Simulation summary

According to GGA-PBEsol, wurtzite copper(I) iodide (P63mc) (remark: without LO-TO splitting) has a top optical phonon of 153 cm-1. In experiments on CuI (F-43m), the highest zone-centre phonon is 126 cm⁻¹ (300 K, inelastic neutron scattering).

At the GGA-PBEsol level, NiCuAl2 (P4/mmm) (remark: without LO-TO splitting) shows a top optical phonon of 356 cm-1.

At the PET-OMAD-S (machine-learned potential) level, ZrTaAl2 (P4/mmm) (remark: without LO-TO splitting) shows a top optical phonon of 305 cm-1.

According to GGA-PBEsol, YAuGa (P63/mmc) (remark: without LO-TO splitting) has a top optical phonon of 206 cm-1.

According to GGA-PBEsol, ZrTiC (R3m) (remark: without LO-TO splitting) has a top optical phonon of 599 cm-1.

According to GGA-PBEsol, InVNAs (P3m1) (remark: doubtful; without LO-TO splitting) has a top optical phonon of 532 cm-1.

According to GGA-PBEsol, YAg2B2C (I4/mmm) (remark: without LO-TO splitting) has a top optical phonon of 1447 cm-1.

According to PET-OMat-S (machine-learned potential), PbZnS2 (P63mc) (remark: without LO-TO splitting) has a top optical phonon of 304 cm-1.

At the GGA-PBEsol level, AlB2-type scandium diboride (under biaxial strain of -0.8% in the (10-10) plane) (remark: without LO-TO splitting) shows a top optical phonon of 793 cm-1.

At the GGA-PBEsol level, GaAl2N2As (I-4m2) (remark: without LO-TO splitting) shows a top optical phonon of 590 cm-1.

According to GGA-PBEsol, CdCSe3 (R-3c) (remark: without LO-TO splitting) has a top optical phonon of 782 cm-1.

At the vdW-DF2 level, Mo3Ag (Pm-3m) (remark: without LO-TO splitting) shows a top optical phonon of 212 cm-1.

At the PET-OMat-S (machine-learned potential) level, Ta2NbCN2 (Amm2) (remark: without LO-TO splitting) shows a top optical phonon of 740 cm-1.

At the r²SCAN level, tetragonal barium peroxide (I4/mmm) (under biaxial strain of -2.4% in the (001) plane) (remark: without LO-TO splitting) shows a top optical phonon of 903 cm-1. In the lab, unstrained BaO2 (I4/mmm) shows a highest zone-centre phonon of 843 cm⁻¹ (powder, Raman).

At the PET-OMAD-S (machine-learned potential) level, MoSi3C4 (P3m1) (remark: without LO-TO splitting) shows a top optical phonon of 840 cm-1.

At the MACE-MPA-0 (machine-learned potential) level, L10 NiCu (remark: without LO-TO splitting) shows a top optical phonon of 251 cm-1.

According to CHGNet 0.3.0 (machine-learned potential), B2 AuZn (Pm-3m) (under an applied pressure of 10 GPa) (remark: without LO-TO splitting) has a top optical phonon of 126 cm-1.

At the GGA-PBEsol level, rock-salt rubidium hydride (remark: doubtful; without LO-TO splitting) shows a top optical phonon of 434 cm-1.

At the PET-MAD-S 1.6 (machine-learned potential) level, AlB2-type yttrium diboride (P6/mmm) (under biaxial strain of +0.75% in the (10-10) plane) (remark: without LO-TO splitting) shows a top optical phonon of 592 cm-1.

According to PET-OMAD-S (machine-learned potential), hcp magnesium (under an applied pressure of 1 GPa) (remark: without LO-TO splitting) has a top optical phonon of 262 cm-1. Experimentally, Mg (hcp, P63/mmc) at ambient pressure has a highest zone-centre phonon of 7.23 THz (290 K, Γ3+ mode, from force-constant fit to measured phonon data).

According to GGA-PBEsol, KMgAs (P4/nmm) (remark: without LO-TO splitting) has a top optical phonon of 296 cm-1.

According to GGA-PBE, Al4P3As (P-4m2) (remark: without LO-TO splitting) has a top optical phonon of 451 cm-1.

At the LDA level, YRh3Al (Pm-3m) (remark: without LO-TO splitting) shows a top optical phonon of 537 cm-1.

At the PET-OMAD-S (machine-learned potential) level, alpha-titanium (P63/mmc) (remark: without LO-TO splitting) shows a top optical phonon of 228 cm-1.